Calculated properties

At the GGA-PBEsol level, tetragonal RuAgZn2 (P4/mmm) shows a Debye temperature from elastic constants of 362.6 K.
At the PET-OMAD-S+D3(BJ) (machine-learned potential) level, monoclinic InSb3STe2Se3 (Cm) shows a volume per atom of 25.5 Å^3/atom.
According to GGA-PBEsol, CdZn4Se2Te3 (R3m) has a volume per atom of 26.8 Å^3/atom.
At the optB88-vdW level, rhombohedral NaLi2MoF6 (R-3) shows a magnetization M of 0.30 μB per atom.
According to GGA-PBEsol, tetragonal LaAu2Si2 (I4/mmm) (remark: without LO-TO splitting) has a highest Γ-point phonon frequency of 427 cm^-1.
At the GGA-PBEsol level, cubic Mg2SiO4 (Fd-3m) (-2.4% biaxial strain in the (001) plane) shows a volume per atom of 9.1 Å^3/atom. As measured, unstrained Mg2SiO4 (Fd-3m) has a volume of 9.36 Å³/atom (diffraction).
At the GGA-PBEsol level, KLiCdO2 (P3m1) shows a Debye temperature from elastic constants of 372.8 K.
At the HSE level, MoZn2Al (P4/mmm) (+3% shear strain between [100] and [001]) shows a lowest optical-branch frequency at the BZ center (negative for an imaginary mode) of 168.4 cm^-1.